Compound  Symmetry  Case  Theory  Remark  Result  observed
L12 AuCu3  Pm-3m  -  rSCAN  -  density of states within about 0.2 eV of the Fermi energy 0.251 states/eV per atom; mean magnitude of the group velocity on the Fermi surface 9.177 10⁵ m/s  -
La2AlGaSe6  P4/mmm  -  LAK  -  density of states within about 0.2 eV of the Fermi energy 0.188 states/eV per atom  -
TaWC  P3m1  on the lattice of TaNbC  RPBE  -  density of states within about 0.2 eV of the Fermi energy 0.374 states/eV per atom; mean magnitude of the group velocity on the Fermi surface 6.186 10⁵ m/s  -
CoNiAl  P3m1  -0.75% biaxial strain in the (10-10) plane  PBEsol  -  density of states within about 0.2 eV of the Fermi energy 1.076 states/eV per atom; mean magnitude of the group velocity on the Fermi surface 2.121 10⁵ m/s; DOS spin polarization near E_F -35.07 %; largest local magnetic moment (spin contribution) 0.998 Bohr magnetons; E_strained − E_unstrained 1.313 meV atom⁻¹; mean in-plane stress (negative in compression) -2.142 GPa  -
PdAg4Cd2In  R-3m  at 6 GPa  LDA  -  density of states within about 0.2 eV of the Fermi energy 0.276 states/eV per atom  -
W2CoNiSi2  R-3m  -  AM05  -  density of states within about 0.2 eV of the Fermi energy 0.637 states/eV per atom; DOS spin polarization near E_F 5.97 %; largest local magnetic moment (spin contribution) 0.730 Bohr magnetons  -
KHgCl3  Pm-3m  on the lattice of KCdCl3  WC  -  density of states within about 0.2 eV of the Fermi energy 0.093 states/eV per atom  -
ZrMoS4  P-6m2  -  LDA  doubtful  density of states within about 0.2 eV of the Fermi energy 0.191 states/eV per atom  -
rock-salt TiN  Fm-3m  -  PBEsol  -  density of states within about 0.2 eV of the Fermi energy 0.401 states/eV per atom; mean magnitude of the group velocity on the Fermi surface 7.379 10⁵ m/s; Voigt–Reuss–Hill shear modulus 201.7 GPa; VRH-averaged elastic modulus E 494.9 GPa; elastic stiffness coefficient c11 644.0 GPa; elastic stiffness coefficient c12 130.8 GPa  shear modulus 210 GPa (polycrystal, 298 K), Young's modulus 450 GPa (298 K), C11 625 GPa (cubic), C12 171 GPa (cubic)
Ti3SiO4  Imm2  -  PBEsol  -  density of states within about 0.2 eV of the Fermi energy 0.367 states/eV per atom  -
WNbS2Se2  P-6m2  -  r2SCAN  -  density of states within about 0.2 eV of the Fermi energy 0.433 states/eV per atom  -
fcc titanium  -  -  LDA  -  density of states within about 0.2 eV of the Fermi energy 1.586 states/eV per atom; mean magnitude of the group velocity on the Fermi surface 3.771 10⁵ m/s  -
TiWAl2  Pmmm  +2.25% shear strain between [001] and [010]  r2SCAN  -  density of states within about 0.2 eV of the Fermi energy 0.462 states/eV per atom; mean magnitude of the group velocity on the Fermi surface 4.555 10⁵ m/s; E_strained − E_unstrained 3.046 meV atom⁻¹; shear stress 2.790 GPa  -
VRu5Co4  P4/mmm  -  PBE  -  density of states within about 0.2 eV of the Fermi energy 1.345 states/eV per atom; DOS spin polarization near E_F -32.68 %; largest local magnetic moment (spin contribution) 1.516 Bohr magnetons  -
Pt2Si  I4/mmm  -  PBEsol  -  density of states within about 0.2 eV of the Fermi energy 0.254 states/eV per atom; mean magnitude of the group velocity on the Fermi surface 10.41 10⁵ m/s; free-carrier plasma energy averaged over all directions 7.045 eV; in-plane Drude plasma frequency 5.912 eV; Drude plasma energy ħω_p along the c axis 8.887 eV; bulk resistivity × MFP, directional mean 11.28 10⁻¹⁶ Ω m²  -
Hg2AsBr  R-3m  -  PBE+D3(BJ)  -  density of states within about 0.2 eV of the Fermi energy 0.348 states/eV per atom; mean magnitude of the group velocity on the Fermi surface 6.457 10⁵ m/s  -
CuSnF6  R-3  +2% uniaxial strain along [0001], other dimensions held  PBEsol  -  density of states within about 0.2 eV of the Fermi energy 0.493 states/eV per atom; DOS spin polarization near E_F -100 %; largest local magnetic moment (spin contribution) 0.769 Bohr magnetons; E_strained − E_unstrained 0.507 meV atom⁻¹; uniaxial stress (tension positive) 1.547 GPa  -
HfW2MoN4  P-3m1  -  PBE  -  density of states within about 0.2 eV of the Fermi energy 0.352 states/eV per atom  -
BiSi3  Im-3m  -1% biaxial strain in the (001) plane  WC  -  density of states within about 0.2 eV of the Fermi energy 0.536 states/eV per atom; E_strained − E_unstrained 2.742 meV atom⁻¹; mean in-plane stress (negative in compression) -2.211 GPa  -
K2HgAs  P63/mmc  -  LAK  -  density of states within about 0.2 eV of the Fermi energy 0.657 states/eV per atom  -
WNbCN  P4/mmm  -  LDA  -  density of states within about 0.2 eV of the Fermi energy 0.543 states/eV per atom  -
CoPtNi  Imm2  +1.5% uniaxial strain along [100]  r2SCAN  -  density of states within about 0.2 eV of the Fermi energy 0.775 states/eV per atom; mean magnitude of the group velocity on the Fermi surface 3.697 10⁵ m/s; DOS spin polarization near E_F -62.52 %; largest local magnetic moment (spin contribution) 2.048 Bohr magnetons  -
Sr2MgReO6  Fm-3m  -  PBEsol  -  density of states within about 0.2 eV of the Fermi energy 0.395 states/eV per atom; DOS spin polarization near E_F 58.43 %; largest local magnetic moment (spin contribution) 0.582 Bohr magnetons  -
molybdenum  Im-3m  at 3 GPa  revPBE  -  density of states within about 0.2 eV of the Fermi energy 0.628 states/eV per atom; mean magnitude of the group velocity on the Fermi surface 7.893 10⁵ m/s; free-carrier plasma energy averaged over all directions 8.636 eV; bulk resistivity × MFP, directional mean 6.012 10⁻¹⁶ Ω m²  Mo (Im-3m): product of resistivity and mean free path 6.2 10⁻¹⁶ Ω m² (film, 295 K, by Fuchs' model, Fuchs-Sondheimer fit of resistivity against thickness); Mo (Im-3m) at ambient pressure: plasma energy 7.46 eV (Drude fit by eye to infrared optical constants)
HfZrNbN3  Imm2  +2% uniaxial strain along [100], other dimensions held  LAK  -  density of states within about 0.2 eV of the Fermi energy 0.301 states/eV per atom  -
Ta2Co  I4/mcm  -  PBE  -  density of states within about 0.2 eV of the Fermi energy 0.828 states/eV per atom  -
BaNi2GeIn  I4mm  -  PBE  -  density of states within about 0.2 eV of the Fermi energy 0.569 states/eV per atom  -
BaSrCoO3  Imm2  at 3 GPa  PBEsol  -  density of states within about 0.2 eV of the Fermi energy 0.709 states/eV per atom; DOS spin polarization near E_F -78.92 %; largest local magnetic moment (spin contribution) 1.086 Bohr magnetons  -
Mo2CoS4  C2/m  -  LDA  -  density of states within about 0.2 eV of the Fermi energy 0.542 states/eV per atom  -
PtNi3GeSi3  Pm  +3% uniaxial strain along [001], other dimensions held  r2SCAN  -  density of states within about 0.2 eV of the Fermi energy 0.341 states/eV per atom; E_strained − E_unstrained 8.473 meV atom⁻¹; uniaxial stress (tension positive) 6.507 GPa  -
B2 ScAg  Pm-3m  -  PBEsol+U  -  density of states within about 0.2 eV of the Fermi energy 0.845 states/eV per atom  -
BaSiN2  P-6m2  on the lattice of PbSiN2  optB88-vdW  -  density of states within about 0.2 eV of the Fermi energy 0.615 states/eV per atom; mean magnitude of the group velocity on the Fermi surface 4.283 10⁵ m/s  -